Calculated properties

At the WC level, RhGeO4 (Cmmm) (remark: doubtful: it includes the strain energy of another functional's geometry) shows a ΔE_f of -1.19 eV per atom. According to DFT (PBEsol), substitutional silver on the germanium site (next to 6 Pd and 3 Ti) in hexagonal TiPdGe (titanium palladium germanide) (P-62m) (1/9 substitution) (remark: doubtful: the average over energy may be far from the value at the Fermi level itself, and can even change the other way) has a near-Fermi-level density of states (DOS, window half-width ≈ 0.4 eV) of 0.677 states/eV per atom. According to DFT (PBEsol), a (100)-oriented slab of Fe2Co3Ni2 intermetallic (thickness: approx. 8 Å, indexing: ordered cell) has a work function φ of 4.31 eV. According to r²SCAN+D3(BJ), substitutional bismuth on the tellurium site (site 2 of 7) in monoclinic CdHg6Te7 (cadmium mercury telluride) (Cm) (1/21 substitution) has a substitutional energy of 1.41 eV. According to hybrid DFT (HSE06), substitutional carbon on the aluminum site in rhombohedral LaAlO3 (1/8 substitution) (remark: doubtful) has a calculated largest E_g near the Fermi energy of 2.345 eV. Measurements on undoped LaAlO3 (R-3c) find a band gap of 5.6 eV (single crystal, optical measurement). According to HSEsol, the (110) surface plane of tetragonal V2Pt3 intermetallic (I4/mmm) (7.6 Å thick film) has a work function φ of 5.02 eV. At the PET-OMat-S (machine-learned potential) level, orthorhombic Nb16CuPt intermetallic (Cmmm) shows a mean atomic volume of 17.9 A^3/atom. According to DFT (PBEsol), orthorhombic MgV5Ru6 intermetallic (Immm) (remark: without LO-TO splitting) has an ω_max(Γ) of 380 cm⁻¹. At the DFT (r2SCAN) level, a neutral aluminum vacancy in tetragonal Pt5AlSn intermetallic (P4/mmm) (28 atoms per supercell) shows an average displacement of first-nearest-neighbor atoms away from the defect site of -0.103 angstrom and a maximum host-atom displacement of 0.107 angstrom. According to HSE12s, the (11-20) surface of ZnAlAsSe (R3m) (8.0 Å film) (remark: doubtful: it includes the strain energy of another functional's geometry) has a surface energy of 0.61 J/m2. At the vdW-DF2 level, substitutional tellurium on the phosphorus site (site 4 of 4) in trigonal B3P2Sb (P3m1) (1/16 substitution) (remark: doubtful: it includes the strain energy of another functional's geometry) shows a substitutional energy of 3.36 eV. According to r²SCAN+D3(BJ), monoclinic ScCuSSe (C2/m) has a m_e* of 0.88 mₑ. According to DFT (PBEsol), substitutional arsenic on the antimony site in monoclinic In2Ga2P3Sb (Pm) (1/4 substitution) has a substitutional energy of -0.85 eV. At the r²SCAN+D3(BJ) level, the (001) surface plane of monoclinic KNaZnSe2 (potassium sodium zinc selenide) (C2/c) (5.4 Å thick film) shows a surface energy of 0.38 J/m2. According to HSE12s, substitutional phosphorus on the oxygen site (4-fold site) in monoclinic Ba2TlNbO6 (barium thallium niobium oxide) (C2/m) (1/24 substitution) has a calculated largest E_g near the Fermi energy of 1.745 eV, a calculated ε(lowest unoccupied) − ε(highest occupied) of 1.745 eV, a total magnetization of the cell of 1 μ_B and a highest spin moment of any atom of 0.487 μ_B. According to AM05, monoclinic CdHg2Zn2Te5 (cadmium mercury zinc telluride) (C2) has a m_e* of 0.03 mₑ. According to DFT (r2SCAN), the (101) surface plane of tetragonal Cr2Rh3Zn intermetallic (P4/mmm) (5.7 Å thick film) has a work function φ of 4.19 eV. At the DFT (LDA) level, a neutral carbon vacancy in rhombohedral Zr3TaC2N2 (R-3m) (32 atoms per supercell) shows a near-Fermi-level density of states (DOS, window half-width ≈ 0.4 eV) of 0.304 states/eV per atom. According to vdW-DF-cx, monoclinic Au2Rh2Ge2Se5S3 (Cm) (remark: doubtful: the gap is so narrow that the bands may be crossed or inverted) has a calculated VBM–CBM gap of 0.11 eV. According to LDA+U, a (010)-oriented orthorhombic K2VCl3F surface (Immm) (12.2 Å thick film) (remark: not the ground state) has a magnetic moment of 0.43 μB per atom. According to BLYP, tetragonal Cu2Ge (copper germanide) (P4/nmm) has a near-Fermi-level density of states (DOS, window half-width ≈ 0.4 eV) of 0.332 states/eV per atom. At the PET-OMat-S (machine-learned potential) level, the (110) surface plane of tetragonal Mg3VRh4 intermetallic (P4/mmm) (8.6 Å thick film) shows a surface energy of 1.58 J/m2. According to hybrid DFT (HSE06), a (0001)-oriented slab of InSn3 intermetallic (ca. 11 Å thick) (remark: doubtful: this k-mesh is coarse for a metal) has a work function φ of 4.06 eV. At the DFT (LDA) level, a two-dimensional crystal of monoclinic W2MoS4Te2 (Cm) (number of layers: 1) shows a calculated direct band gap of 1.629 eV.